BaFeSi4O10 (P21212): theory against experiment

Volume. Calculations give 14.17 Å³/atom with r2SCAN+U. In the lab it is 13.62 Å³/atom (diffraction).